Calculated properties

- SrCa3O4 in R-3m, (11-20) surface, 6.9 Å film: PBEsol conduction band minimum below the vacuum level 1.36 eV
- Ag, point defect Mg_{Ag}, 1 in 27: LDA (remark: doubtful) substitution energy E_sub -0.64 eV
- SrAl2Si2(11-20) surface in P-3m1, 4.2 Å film: PBE surface energy 0.77 J m-2
- DyPtBi in F-43m, (110) surface, 4.7 Å film: SevenNet-l3i5 (machine-learned potential) surface energy 0.82 J m-2
- TiVO4(010) surface in Cmmm, 6.5 Å film: PBEsol density of states within about 0.2 eV of the Fermi energy 0.245 states/eV per atom, spin polarization around the Fermi energy 97.42 %, maximum atom-resolved spin moment 0.969 μ_B
- Y2O3 in R-3c, (0001) surface, 10.1 Å film: HSE06@PBE conduction band minimum below the vacuum level 0.99 eV [experiment: Y2O3 (Ia-3): electron affinity 1.84 eV]
- PbGeSi in Cm: r2SCAN E_form 0.24 eV atom⁻¹
- ZrTa2Si6 in C222: MACE-MPA-0 (machine-learned potential) bulk elastic modulus 209 GPa
- MgSiN2 in R3m: PBE atomic volume 11.1 A^3/atom
- Pb2SSe(11-20) surface in R-3m, 4.3 Å film: HSE06 computed VBM–CBM gap 2.32 eV [experiment: bulk PbS0.5Se0.5 (alloy, Fm-3m): band gap 0.33 eV (300 K)]
- Ag4Br3Cl in Pm-3m, point defect Li_{Ag} (next to 4 Br and 2 Cl), 1 in 16: AM05 computed largest gap near E_F 0.892 eV, computed E_LUMO − E_HOMO 0.892 eV
- MgHg2STe2(11-20) surface in P3m1, 8.9 Å film: PBEsol+D3(BJ) computed minimum direct band gap 1.136 eV
- W2Ta2SeSTe6 in Pm: r2SCAN density of states within about 0.4 eV of the Fermi energy 0.382 states/eV per atom
- Hf3ZrO8 in P-42m, point defect Y_{Zr}, 1 in 4: PBEsol (remark: doubtful: the moment doesn't fit the electron count, so bands are partly filled on this k-mesh) net spin magnetization integrated over the cell 0.779 μ_B, maximum atom-resolved spin moment 0.029 μ_B
- matlockite-type YOCl, point defect Zr_{Y}, 1 in 8: r2SCAN substitution energy E_sub 2.63 eV
- TaSi4C5 in P3m1, point defect C_{Si}[0] (site 3 of 4), 40-atom cell, from the pure elements: r2SCAN formation energy 4.32 eV